DFT results

DFT (LDA) run on AgCNS (R3m), +0.5% uniaxial strain along [1-100] finished: V/N = 20.5 Å³/atom [experiment: unstrained AgCNS (C2/c): volume 18.00 Å³/atom (293 K, diffraction)]
SCAN+rVV10 run on LiNb₃O₈ (No. 8) finished: formation enthalpy = -2.91 eV/atom